ordered GaTe0.5Se0.5 (Pnma, No. 62), free-standing 2D crystal, 2 layers / rVV10 / hole conductivity effective mass (directional harmonic mean): 1.396 m0
chalcopyrite CdSiAs2 (I-42d, No. 122), selenium on the arsenic site, 1 in 16 / r2SCAN+D3(BJ) / ΔE_sub: 0.6 eV
Ba4SiCl4 (C2/m, No. 12), lanthanum on the barium site (next to 4 Cl and 2 Si), 1 in 12 / mBEEF (remark: doubtful: it includes the strain energy of another functional's geometry) / ΔE_sub: 0.7 eV
Ag4Zn3 (I4/mmm, No. 139), neutral vacancy on the zinc sublattice (next to 8 Ag and 4 Zn), 35-atom cell / HISS / electronic density of states near the Fermi level (within about 0.4 eV): 0.229 states/eV per atom
TmBi2O4Cl (P4/mmm) / DFT (PBEsol) / length of lattice vector a: 3.824 angstrom / unit-cell parameter c: 8.841 angstrom; vs experimental value: a = 3.833, c = 8.868 Å (diffraction)
ZnC (P63/mmc, No. 194) / HSE06+D3(BJ) / electronic density of states near the Fermi level (within about 0.4 eV): 0.122 states/eV per atom
In2MnZr2S6 (C2/m, No. 12), zinc on the indium site, 1 in 6 / MACE-MPA-0 (machine-learned potential) (remark: not the ground state) / ΔE_sub: 0.8 eV
MgHgZnTe3 (Cm, No. 8) / DFT (PBEsol) / enthalpy of formation: -0.4 eV/atom
WRhPt(100) surface (I4mm, No. 107), 4.1 Å film / DFT (PBEsol) / E_surf: 3.0 J m-2
Co2Ge3O8(100) surface (C2/m, No. 12), 9.5 Å film / hybrid DFT (HSE06) / VBM depth below vacuum: 5.9 eV
Ag2TeS3 (Cc), (010) surface, 17.0 Å film / DFT (r2SCAN) / VBM depth below vacuum: 5.3 eV
Cs2Fe4SbP3 (Amm2, No. 38) / WC / electronic density of states near the Fermi level (within about 0.4 eV): 0.980 states/eV per atom
SrV2O6 (C2/m, No. 12) / DFT (r2SCAN) / length of lattice vector a: 9.281 angstrom / cell parameter along the b axis: 3.643 angstrom / unit-cell parameter c: 7.385 angstrom / ρ_calc: 4.044 g/cc / nearest-neighbor distance averaged over all atoms: 1.813 angstrom / β angle of the conventional unit cell: 110.1 deg
RbNbCl6 (R-3, No. 148) / DFT (PBEsol) / lowest optical phonon frequency at Γ (imaginary shown as negative): 39.97 cm⁻¹ / average ε_∞: 3.786 / n_avg (long-wavelength limit, mean over directions): 1.946 / n_e − n_o: 0.005
FrCsMn2Br6 (P-6m2, No. 187) / LDA+U (remark: not the ground state; doubtful) / hole conductivity effective mass (directional harmonic mean): 0.828 m0
Zr2Co2Al (Immm, No. 71), neutral boron interstitial, 30-atom cell, from the pure elements / DFT (PBEsol) / energy of formation: -0.2 eV
Ta4Mo(101) surface (I4/mmm, No. 139), 9.5 Å film / hybrid DFT (HSE06) / electronic density of states near the Fermi level (within about 0.2 eV): 0.798 states/eV per atom
ZnSnO3 (R-3c) / MN15-L / calculated electronic band gap: 2.3 eV; vs experimental value: ZnSnO3 (phase not stated): band gap 3.5 eV (1e+20 carriers per cm³)
MgZrPdAg (F-43m), (110) surface, 13.9 Å film / PET-MAD-S 1.6 (machine-learned potential) / E_surf: 1.3 J m-2
BaBiBO4 (P-1, No. 2), neutral vacancy on the boron sublattice, 28-atom cell / DFT (r2SCAN) / M_tot per cell: 1 Bohr magnetons / highest spin moment of any atom: 0.583 Bohr magnetons
Ti2AlSn (P4/mmm), neutral Al interstitial, 32-atom cell, from the pure elements / DFT (r2SCAN) / energy of formation: 3.5 eV
Ir2RhAl8, (001) film, about 11 Å thick (on the ordered crystal's own axes) / DFT (PBEsol) / work function φ: 4.7 eV
Al3InSe10 (P1) / HSE06+D3 / ρ_calc: 4.390 g/cc / nearest-neighbor distance averaged over all atoms: 2.396 angstrom / length of lattice vector a: 3.902 angstrom / cell parameter along the b axis: 7.798 angstrom / unit-cell parameter c: 12.65 angstrom / average bond length from In to its 4 closest atoms: 2.599 angstrom
Ba4MgIn(110) surface (P4/mmm, No. 123), 12.0 Å film / EV93 / calculated electronic band gap: 0.0 eV